Computed values

With DFT (r2SCAN), we obtain for Cu3Mg2O6Sb [R-3c] a max. principal κ_L (300 K, BTE, r2SCAN) of 17.73 W/mK. Experimentally, MnGa2Se4 (I-4) has a volume of 24.76 Å³/atom (diffraction). With DFT (r2SCAN), we obtain for manganese gallium selenide (MnGa2Se4) [I-4] a cell volume per atom of 25.2 Å^3/atom. Calculations on Al2CO [Pna21] with an optimally tuned hybrid (PBE-based) yield a calculated energy difference ΔE_g between the smallest direct and fundamental band gaps using the optimally tuned (OT) hybrid of 0.50 eV, a SR exact-exchange weight from optimal tuning of 26.8 % and a spread Ω of the Wannier function used in the optimal tuning of 3.27 Å². With r²SCAN+rVV10, we obtain for bismuth tin selenide (Bi2Sn2Se5) [P-3m1] a bulk modulus B_0 of 39 GPa. Calculations on Y4SbSe3 [I4/mmm] with DFT (r2SCAN) yield a smallest eigenvalue of the plasma frequency tensor of 5.03 eV, an intermediate-to-maximum principal plasma frequency ratio of 1, a solar absorptance of a flat surface of 45 %, a light transmittance τ_v of a layer of thickness 10 nm under daylight illumination of 79 %, a plasmonic quality factor −ε_1/ε_2 at 633 nm of 0.28 and a reflectance at 633 nm of 27 %. Calculations on ordered Mg0.5Hg0.5O [R-3m] with GLLB-SC yield a calculated E_g,dir − E_g (GLLB-SC) of 0.48 eV. Calculations on Al2C3N6 [R-3c] with HSE06+D3 yield a cell volume per atom of 10.4 Å^3/atom. With r²SCAN+U, we obtain for lanthanum copper oxide (LaCuO3) [Pm-3m] a net magnetization of 0.00 μB/atom.